DFT results

Q: What does HSE06 give for HfPt2Cu (I4/mmm, #139)?
A: The computed bandgap is 0.00 eV.

Q: What does r2SCAN give for Sr2MgZn (110) (Fm-3m, #225) (film thickness 5.6 Å)?
A: The computed bandgap is 0.00 eV.

Task: estimate the mTASK result for In2Al2P3Sb (Cm, #8).
Answer: computed bandgap 1.38 eV

Task: estimate the PBEsol result for Sn4S7O (R3m).
Answer: computed bandgap 0.82 eV

Task: estimate the r²SCAN+rVV10 result for Ni3N (11-20) (P6322, #182) (film thickness 9.1 Å).
Answer: computed bandgap 0.00 eV

Task: estimate the HSE06 result for La3ScO6 (R3, #146).
Answer: computed bandgap 5.58 eV

Task: estimate the PBEsol result for LaZrNbN3 (010) (P21/m, #11) (film thickness 9.9 Å).
Answer: computed bandgap 0.00 eV

Q: What does r²SCAN+SOC give for LaPtBN (100) (P4/nmm, #129) (film thickness 7.6 Å)?
A: The computed bandgap is 0.00 eV.
In the lab, bulk LaPtBN (P4/nmm) shows a band gap of 0 eV (a metal, no gap).

Q: What does HSE06 give for MgHgS2 (Cm, #8)?
A: The computed bandgap is 2.04 eV.

Task: estimate the HISS result for Cs2K2OsO4 (C2/m, #12).
Answer: computed bandgap 2.78 eV

Task: estimate the HSE06 result for CdGeTeO6 (P312, #149).
Answer: computed bandgap 3.87 eV

Q: What does HSE06 give for SrSeO4 (001) (I41/a, #88) (film thickness 9.1 Å)?
A: The computed bandgap is 5.80 eV.

Task: estimate the r2SCAN result for the (100) surface of BaIr2As2 (I4/mmm) (6.1 Å film).
Answer: computed bandgap 0.00 eV

Q: What does LDA give for In2AsSb (100) (C2/m, #12) (film thickness 13.5 Å)?
A: The computed bandgap is 0.00 eV.
In experiments on InAs0.50Sb0.50 (alloy, zinc blende, F-43m), the band gap is 0.11 eV (film, 5 K, magneto-infrared transmission).

Q: What does M06-SX give for CuAg2InTiSe4 (P-42m, #111)?
A: The computed bandgap is 2.22 eV.

Q: What does HSEsol give for Al2Sn4O11 (P-1, #2)?
A: The computed bandgap is 3.28 eV.

Task: estimate the HISS result for the (11-20) surface of CdZn2S2Te (P3m1) (4.1 Å film).
Answer: computed bandgap 3.65 eV

Q: What does HSE12s give for the (11-20) surface of VMoN2 (P-6m2) (5.6 Å film)?
A: The computed bandgap is 0.00 eV.

Task: estimate the HSE03 result for NbRu2Zn (Immm, #71).
Answer: computed bandgap 0.00 eV

Q: What does PBEsol+D3(BJ) give for CuHg2GaTeS3 (Cm, #8)?
A: The computed bandgap is 0.00 eV.

Task: estimate the HISS result for the (110) surface of Sc5S2 (C2/c) (11.0 Å film).
Answer: computed bandgap 0.00 eV

Task: estimate the HISS+SOC result for HgSe (100) (Pmmn, #59) (film thickness 8.7 Å).
Answer: computed bandgap 1.64 eV
Experimentally, bulk HgSe (F-43m) has a band gap of 0.0 eV (zero-gap material).

Task: estimate the r2SCAN result for a sheet of ZrMoTe4 (Cm, #8) (1 ML).
Answer: computed bandgap 0.00 eV

Task: estimate the HSE06 result for Mn2Fe (C2/m).
Answer: computed bandgap 0.00 eV